Calculated properties

According to r2SCAN+D3(BJ), Sb substituting for Sn (next to 6 Se) in HfSnS2Se2 (space group P3m1) (1 in 8) has a lattice constant a of 3.725 Å, a unit-cell edge length c of 24.32 Å, an avg. dopant–NN distance (6 neighbors) of 2.730 Å and an atomic volume change ΔΩ/Ω_0 of 0.150 %.

At the r²SCAN level, Sn substituting for Si (next to 4 Hf and 4 Si) in HfSi2 (space group C2/c) (1 in 20) shows a substitution energy E_sub of 0.9 eV.

According to GGA-PBEsol, a neutral Cd vacancy (site 3 of 3) in CdZnS2 (space group P3m1) (36-atom cell, from the pure elements) has a formation enthalpy of 3.7 eV.

According to HSE12s, Cu substituting for Ni in HfNbNiGe2 (space group C2/m) (1 in 6) has a N(E) within ~0.4 eV of E_F of 0.365 states/eV per atom.

At the r2SCAN-L level, a Sb-on-Ge substitution (site 1 of 5) in SnSi6C2Ge5 (space group P1) (1 in 10) shows a N(E) within ~0.4 eV of E_F of 0.130 states/eV per atom.

At the HSE06+D3(BJ) level, neutral antisite vanadium on the W sublattice (site 2 of 2) in W2V2S7Se (space group P3m1) (36-atom cell) shows a N(E) within ~0.4 eV of E_F of 0.106 states/eV per atom, a spin polarisation near the Fermi level of 6.71 %, a net μ_spin per cell of 6.119 Bohr magnetons and a highest spin magnetic moment among all atomic sites of 1.089 Bohr magnetons.

At the GGA-PBEsol level, a Pd-on-Fe substitution (next to 8 Fe) in D03 triiron silicide (16.7% Pd) shows a N(E) within ~0.4 eV of E_F of 0.800 states/eV per atom, a spin polarisation near the Fermi level of -22.58 %, a net μ_spin per cell of 10.51 Bohr magnetons and a highest spin magnetic moment among all atomic sites of 2.167 Bohr magnetons.

According to HSE, the (10-10) surface of Mn2Ga2Ge (space group P-3m1) (3.5 Å film) has a net magnetization of 1.5 Bohr magnetons per atom.

At the BEEF-vdW level, Ti substituting for In (site 2 of 2) in ε-InSe (space group P-6m2) (1 in 16) shows a calculated largest gap near E_F of 0.595 eV and a calculated HOMO-LUMO gap of 0.000 eV. In the lab, undoped InSe (P-6m2) shows a band gap of 1.31 eV (4 K, near-band-edge photoluminescence peak).

At the r²SCAN level, a vanadium-on-Cd substitution in cadmium mercury telluride (Cd2HgTe3) (space group C2) (25% V) (remark: doubtful: the moment doesn't fit the electron count, so bands are partly filled on this k-mesh) shows a net μ_spin per cell of 2.755 Bohr magnetons and a highest spin magnetic moment among all atomic sites of 2.472 Bohr magnetons.

At the DD-RSH-CAM level, beryllium zinc sulfide (BeZnS2) (space group Cm) shows a calculated electronic band gap of 4.4 eV.

At the PET-OMAD-S (machine-learned potential) level, Ge5Si (space group C2/m) shows a bulk elastic modulus of 68 GPa.

According to GAM, an intermetallic NiIn3(100) slab (space group P42/mnm) (16.9 Å film) (remark: doubtful: it includes the strain energy of another functional's geometry) has a γ_surf of 0.5 J/m2.

According to LDA, Ti2Sn3SSe9 (space group P1) has a N(E) within ~0.4 eV of E_F of 0.404 states/eV per atom.

According to PBEsol+SOC, Gd2O2Te (gadolinium oxytelluride) (space group I4/mmm) has a highest spin magnetic moment among all atomic sites of 6.729 Bohr magnetons and a largest absolute orbital contribution to an atom's magnetic moment of 0.026 Bohr magnetons.

According to r²SCAN, ordered Sn0.5Si0.1Ge0.4 (space group Cm) has an average distance from Ge to its 4 nearest neighbors of 2.583 Å and an average distance from Si to its 4 nearest neighbors of 2.551 Å.